r²SCAN+rVV10 run on SnPtS4 [P-3m1] finished: stiffness matrix element C33 = 27.17 GPa, stiffness matrix element C44 = 12.21 GPa, ν_H = 0.237
PBE run on CaMg2N2 [P-3m1] finished: stiffness matrix element C33 = 168.3 GPa, stiffness matrix element C44 = 85.62 GPa, ν_H = 0.209, polycrystalline longitudinal sound velocity = 8.291 km s⁻¹, isotropic aggregate V_S = 5.027 km s⁻¹, θ_D from the mean sound velocity = 696.4 K
PBE run on rhombohedral Ga2S3 [R-3c] finished: stiffness matrix element C33 = 143.4 GPa, stiffness matrix element C44 = 16.89 GPa
PBE+D3(BJ) run on trigonal SnSSe [P3m1] finished: stiffness matrix element C33 = 30.87 GPa, stiffness matrix element C44 = 9.17 GPa, ν_H = 0.254
r2SCAN run on tetragonal ordered AlAs0.5Sb0.5 [P-4m2], on the lattice of Ga2AsSb finished: stiffness matrix element C33 = 102.0 GPa, stiffness matrix element C44 = 48.54 GPa, ν_H = 0.263, polycrystalline longitudinal sound velocity = 5.413 km s⁻¹, isotropic aggregate V_S = 3.068 km s⁻¹, θ_D from the mean sound velocity = 344.1 K
PBEsol run on rhombohedral In3AlPSb3 [R3m] finished: stiffness matrix element C33 = 93.50 GPa, stiffness matrix element C44 = 20.18 GPa, ν_H = 0.291, empirically estimated Vickers hardness = 3.619 GPa, polycrystalline longitudinal sound velocity = 3.955 km s⁻¹, isotropic aggregate V_S = 2.146 km s⁻¹
SCC-DFTB (tight binding) run on hexagonal diamond Si [P63/mmc] finished: stiffness matrix element C33 = 210.0 GPa, stiffness matrix element C44 = 53.33 GPa, ν_H = 0.239, empirically estimated Vickers hardness = 9.341 GPa, polycrystalline longitudinal sound velocity = 8.877 km s⁻¹, isotropic aggregate V_S = 5.198 km s⁻¹; vs experimental value: Si (Fd-3m): Poisson's ratio 0.22 (polycrystal, polysilicon), microindentation hardness 1100 kgf/mm² (293 K, as cast), longitudinal speed of sound 9.05 km/s, transverse speed of sound 5.5 km/s
PBE run on wurtzite ZnS finished: stiffness matrix element C33 = 137.0 GPa, stiffness matrix element C44 = 27.60 GPa; vs experimental value: C33 138 GPa (single crystal, ultrasonic), C44 28.6 GPa
PBEsol run on hexagonal WC [P-6m2], on the lattice of WN finished: stiffness matrix element C33 = 975.1 GPa, stiffness matrix element C44 = 338.6 GPa, ν_H = 0.214, polycrystalline longitudinal sound velocity = 7.342 km s⁻¹, isotropic aggregate V_S = 4.430 km s⁻¹, θ_D from the mean sound velocity = 674.5 K; vs experimental value: unstrained WC (P-6m2): C33 972 GPa (single crystal, ultrasonic pulse-echo), C44 328 GPa (single crystal), longitudinal speed of sound 7.18 km/s (ceramic, 98.5% dense, sound velocity measurement), transverse speed of sound 4.4 km/s (ceramic, 98.5% dense, sound velocity measurement), Debye temperature 621 K (calorimetric, per gram-atom basis, average or preferred value, low-temperature heat capacity); unstrained WC (hexagonal, P-6m2): Poisson's ratio 0.22
PBE run on trigonal Ga2O3 [P-3m1] finished: stiffness matrix element C33 = 7.00 GPa, stiffness matrix element C44 = 8.15 GPa, ν_H = 0.372, polycrystalline longitudinal sound velocity = 3.653 km s⁻¹, isotropic aggregate V_S = 1.648 km s⁻¹, θ_D from the mean sound velocity = 243.4 K; vs experimental value: Ga2O3 (C2/m): Poisson's ratio 0.31 (single crystal, resonant ultrasound spectroscopy), Debye temperature 738 K
PBEsol run on chalcopyrite MgSiN2 finished: stiffness matrix element C33 = 195.1 GPa, stiffness matrix element C44 = 169.3 GPa, ν_H = 0.273, polycrystalline longitudinal sound velocity = 9.914 km s⁻¹, isotropic aggregate V_S = 5.541 km s⁻¹, θ_D from the mean sound velocity = 835.7 K; vs experimental value: MgSiN2 (Pna21): Poisson's ratio 0.246 (powder), longitudinal speed of sound 10.33 km/s (polycrystal), transverse speed of sound 5.99 km/s (polycrystal), Debye temperature 900 K (polycrystal, from elastic constants)
PBE+D4 run on wurtzite AlAs [P63mc], on the lattice of GaAs finished: stiffness matrix element C33 = 152.6 GPa, stiffness matrix element C44 = 31.29 GPa, ν_H = 0.277, polycrystalline longitudinal sound velocity = 5.819 km s⁻¹, isotropic aggregate V_S = 3.233 km s⁻¹, θ_D from the mean sound velocity = 378.5 K; vs experimental value: unstrained AlAs (F-43m): longitudinal speed of sound 5.7 km/s (approximate, derived from GaAs/AlAs superlattice line frequencies with elastic model, along growth axis, Raman folded acoustic phonons); unstrained AlAs (cubic, F-43m): Debye temperature 417 K (300 K); unstrained AlAs (zincblende, F-43m): Poisson's ratio 0.3